Computed values

When tetragonal Ga2SbSe in P4/mmm is calculated with hybrid DFT (HSE06), the computed band gap is 0.0 eV. When monoclinic TlCdFCl2 in P21/m is calculated with DD-PBE0, the computed band gap is 5.5 eV. When orthorhombic barium dioxide (BaO2) in Cmcm (-3.6% [010] uniaxial strain, lateral dimensions fixed) is calculated with B3LYP (remark: doubtful: the k-points may have missed a band edge, or a crossing of bands), the computed band gap is 4.6 eV. We ran M06-SX on monoclinic copper germanium sulphide in Cc ((010) in-plane biaxial strain of +1.5%, no out-of-plane cell relaxation) and found that its computed band gap is 1.4 eV. Experimentally, unstrained Cu2GeS3 (Cc) has a band gap of 1.59 eV (exciton photoluminescence). When monoclinic PoCl in C2/m ((001) plane strained biaxially by +1.5%) is calculated with HISS, the computed band gap is 1.2 eV. When Rb2ZnGeS4 in I-42m is calculated with hybrid DFT (HSE06), the computed band gap is 3.8 eV. We ran r²SCAN+D3(BJ) on 1T-hafnium(IV) sulfide (+3.6% [1-100] uniaxial strain, lateral dimensions fixed) and found that its computed band gap is 1.4 eV. When unstrained HfS2 (P-3m1) is measured, the band gap is 2.0 eV (indirect). When rhombohedral RbMgAs3O6 in R3 is calculated with DD-r²SCANH, the computed band gap is 6.7 eV.